Computed values

a search for surface states (r2SCAN) gives MgTiN2 (space group R-3m, No. 166) a theoretical reach of empty surface states into the gap of 0.00 eV, a theoretical reach of filled surface states into the gap of 0.00 eV and a theoretical part of the gap that surface states fill of 0.00 eV. HSE06+D3 predicts that Tl3TaSe2S2 (space group Fmm2, No. 42) has a net moment of 0.00 μB/atom. DD-r2SCANH with spin-orbit coupling gives Al2GeTe (space group I-42d, No. 122) a theoretical band gap of 1.62 eV. r²SCAN gives H_i in ZnBeGe2N4 (space group I-4, No. 82) a volume that one added H atom takes up of 10.4 Å³ and a change of the cell's net moment with one H atom added of 0.00 μB. DD-r2SCANH gives sodium hexafluoroscandate (space group R3, No. 146) a theoretical band gap of 13.33 eV. r²SCAN predicts that TiTa8 (space group I4/mmm, No. 139) has a bulk modulus of 187 GPa. the study of adsorption in HSE06+D4 (starting from r2SCAN+rVV10's structures) predicts that Rb4AuS(0001) surface (space group R-3m, No. 166) has an adsorption energy of CO by HSE06+D4 of -0.20 eV. HSE06+D3 gives boron nitride (space group Fmm2, No. 42) a theoretical least direct gap of 5.96 eV, a density of 2.31 g/cm³ and an energy above competing phases of 31 meV/atom. Experiment gives BN (cubic, zincblende, F-43m) a density of 3.48 g/cm³ (theoretical density). Experiment gives BN (hexagonal (layered), P63/mmc) a smallest direct gap of 6.42 eV (film, 300 K, photocurrent excitation spectroscopy). r²SCAN predicts that Sr2ZnGe2O7 (space group P-421m, No. 113) has a bulk modulus of 87 GPa. r²SCAN gives KNaSmTaO5 (space group P4/nmm) an energy of formation of -2.99 eV/atom. r2SCAN+U predicts that strontium molybdate(IV) (space group C2/m, No. 12) has a largest atomic moment of 1.02 μB, a magnetisation of 0.00 T and a lead of parallel spins over the best other order of -104 meV per magnetic atom. r²SCAN gives Zr54Os17(100) surface (space group Immm, No. 71) a surface energy of 1.92 J/m2. r²SCAN gives Ti6PtZn (space group Pm-3, No. 200) an energy of formation of -0.40 eV/atom. r²SCAN predicts that SrZn5 (space group Pnma) has a density of 6.13 g/cm³, an energy above competing phases of -26 meV/atom, a cohesive energy of 1.79 eV/atom and a states at Fermi level of 0.39 per eV per atom. r2SCAN+rVV10 predicts that Ga2Si2O7 (space group P21/c, No. 14) has an energy of formation of -2.60 eV/atom. r²SCAN gives La2O2Te (space group I4/mmm) a volume of 22.4 Å³/atom. Experiment gives it a volume of 22.26 Å³/atom (diffraction).